Simulation summary

| Crystal | Symmetry | Case | Functional | Remark | ε_s | observed |
|---|---|---|---|---|---|---|
| FrAgCu2Se2 | C2/m | - | r2SCAN | - | 7 | - |
| NaYRuH6 | F-43m | -0.8% (111) biaxial strain | r2SCAN | - | 12 | - |
| VBiO5 | C2/c | (001) biaxial strain, ε_∥ = +1.5%, ε_⊥ = 0 | r2SCAN | doubtful | 13 | - |
| K4ZnSb2 | R-3m | -1% biaxial strain in the (10-10) plane | PBEsol | doubtful | 8 | - |
| Ba6S5Te | C2/m | - | r2SCAN | - | 14 | - |
| Mg3ZnSe4 | Amm2 | +2% biaxial strain in the (010) plane, other dimensions held | r2SCAN | - | 8 | - |
| BaIn2O4 | I41/amd | lattice fixed to that of BaAu2O4 | PBEsol | - | 11 | - |
| ordered ZnSe0.25Te0.75 | I-42m | - | r2SCAN | - | 10 | - |
| K2SnPbF6 | Pm | - | r2SCAN | - | 12 | - |
| Mg3Te2S | Cc | +0.75% biaxial strain in the (001) plane | PBEsol | - | 8 | - |
| cadmium thiogallate (CdGa2S4) | P-42m | - | r2SCAN | - | 9 | CdGa2S4 (I-4): static permittivity = 9.6 (along c, 300 K) |
| NaLuRuH6 | F-43m | - | PBEsol | - | 13 | - |
| BeMg3Te3S | Cm | - | r2SCAN | - | 8 | - |
| Na2ZnGeSe4 | Pc | - | r2SCAN | - | 9 | - |
| ScGaZnO4 | R3m | +1.5% (0001) biaxial strain | r2SCAN | - | 15 | - |
| Mg2GaPN4 | Pmn21 | +1.6% biaxial strain in the (001) plane | r2SCAN | - | 9 | - |
| RbScTe2 | P63/mmc | +0.8% biaxial strain in the (0001) plane | r2SCAN | - | 14 | - |
| wurtzite ZnSe | P63mc | -4.5% biaxial strain in the (10-10) plane, other dimensions held | r²SCAN+D4 | - | 8 | unstrained ZnSe (F-43m): static permittivity = 9.1 (clamped) |
| KAlSbH | R3m | +1% (0001) biaxial strain | PBEsol | - | 10 | - |
| LiCdAlTe3 | Cm | - | r2SCAN | - | 9 | - |
| orthorhombic calcium metagermanate perovskite | - | - | r²SCAN+D3(BJ) | - | 17 | static permittivity = 25 (perovskite, approximate, decompressed high-pressure phase, infrared reflectivity) |
| RbNa2P | Fm-3m | - | PBEsol | doubtful: two programs disagree under PBEsol | 22 | - |
| strontium metavanadate (SrV2O6) | C2/m | - | PBEsol | - | 11 | - |
| γ-copper(I) iodide | F-43m | - | PBEsol | doubtful | 8 | static permittivity = 6.5 (experimental value quoted from Hanson et al.) |